Calculated properties

At the SCAN level, LiI [Fm-3m] shows a V/N of 27.3 Å3/atom. As measured, it has a volume of 27.00 Å³/atom (diffraction).
At the DFT-LDA level, F3MgRb [Pm-3m] (in the CsMgF3 lattice) (remark: without LO-TO splitting) shows a highest Γ-point phonon frequency of 348 1/cm.
According to GFN1-xTB (tight binding), HfO8Ti3 [C2/m] (+1.5% strain applied along the [001] axis) (remark: doubtful) has an electron effective mass m* of 1.31 m_0.
At the r2SCAN meta-GGA level, LaLuMgO4 [I4mm] shows a harmonic mean of the directional hole effective masses of 2.074 m_0.
At the DFT-LDA level, RhZr [Pm-3m] shows a D(E) averaged from about 0.2 eV below to about 0.2 eV above E_F of 0.885 states/eV per atom and an average electron speed at the Fermi level of 5.729 10⁵ m/s.
According to GGA-PBE, As2CdSrZn [P3m1] (remark: doubtful: the gap is so narrow that the bands may be crossed or inverted) has a computed band gap E_g of 0.02 eV.
At the WC level, SrTiO3 [Amm2] (remark: doubtful) shows a harmonic mean of the directional hole effective masses of 1.203 m_0.
At the GGA-PBEsol level, Al2Se3 [Cc] shows an electron effective mass m* of 0.19 m_0.
According to revPBE, Ga3Ni2 [P-3m1] has a D(E) averaged from about 0.2 eV below to about 0.2 eV above E_F of 0.308 states/eV per atom.
According to GGA-PBE, As4Ba2Co2OTi2 [I4/mmm] has a unit-cell edge length a of 4.038 Å, a c-axis length of 27.06 Å, a calculated density of 6.051 g/cm^3, a nearest-neighbor distance averaged over all atoms of 2.510 Å, a minimum first-shell coordination distance d_min of Ti of 2.019 Å and a d_max from Ti to its first coordination shell of 2.019 Å.
According to LDA (VWN), Pt3Se5Te [P3m1] has a D(E) averaged from about 0.2 eV below to about 0.2 eV above E_F of 0.332 states/eV per atom.
At the GGA-PBEsol level, HfSiO4 [F-43m] (remark: doubtful: it includes the strain energy of another functional's geometry) shows a ΔE_f of -2.98 eV per atom. Experimentally, HfSiO4 (hafnon (zircon structure), I41/amd) has a formation enthalpy of -2050.6 kJ/mol (298 K, drop solution calorimetry).
At the SevenNet-0 (machine-learned potential) level, Cu2NiPbS4 [I-4] (-1.6% strain applied along the [001] axis) shows a strain energy E_s of 0.252 meV atom⁻¹ and an axial stress under uniaxial loading (tensile positive) of -0.249 GPa.
At the MEAM (force field) level, face-centered cubic Pd (-1% isotropic strain within the (001) plane) shows a V/N of 14.6 Å3/atom. As measured, unstrained Pd (Fm-3m) has a volume of 14.71 Å³/atom (diffraction).
At the DFT-LDA level, BaCoNiO5Sr [Pmmm] (pressure: 6 GPa) shows a magnetization M of 0.39 Bohr magnetons per atom.
At the r2SCAN meta-GGA level, SiO2 [Pccn] (+1% biaxial strain in the (100) plane) shows a V/N of 13.7 Å3/atom. Experimentally, unstrained SiO2 (P3221) has a volume of 12.56 Å³/atom (diffraction).
According to r2SCAN meta-GGA, a freestanding sheet of NbSe2 (ε_biax = -0.75% in plane) has a D(E) averaged from about 0.2 eV below to about 0.2 eV above E_F of 0.876 states/eV per atom, a strain energy E_s of 1.710 meV atom⁻¹ and an average in-plane stress σ_2D (+ tensile, − compressive) of -1.004 N/m.
According to DFT-LDA, Fe2MnPt [Pmm2] (+1.5% strain applied along the [010] axis) has a D(E) averaged from about 0.2 eV below to about 0.2 eV above E_F of 0.897 states/eV per atom, a spin polarization P close to the Fermi level of -9.04 % and a maximum atom-resolved spin moment of 3.242 Bohr magnetons.
At the MACE-MPA-0 (machine-learned potential) level, Ag2BrCl3Li2 [Pmm2] shows a wavenumber of the lowest-lying optical phonon at the Brillouin zone centre (negative if imaginary) of -140.4 1/cm.
According to revPBE, HfO2 [Pca21] has a V/N of 11.4 Å3/atom. In experiments on HfO2 (P21/c), the volume is 11.53 Å³/atom (diffraction).
According to GGA-PBEsol, Co2CuNi [Pmm2] has a computed band gap E_g of 0.00 eV.
According to GGA-PBE, Ag2BrCl3Na2 [Pmm2] ((001) biaxial strain, ε_∥ = +2.4%, ε_⊥ = 0) has a strain energy E_s of 4.525 meV atom⁻¹ and a ⟨σ_∥⟩ (tension positive) of 1.396 GPa.
At the PET-MAD-S 1.6 (machine-learned potential) level, GaO6Sc3 [R3] shows a V/N of 11.2 Å3/atom.
According to PBE+D3(BJ), AlB3N3P [Pmm2] has a computed minimum vertical band gap of 1.480 eV.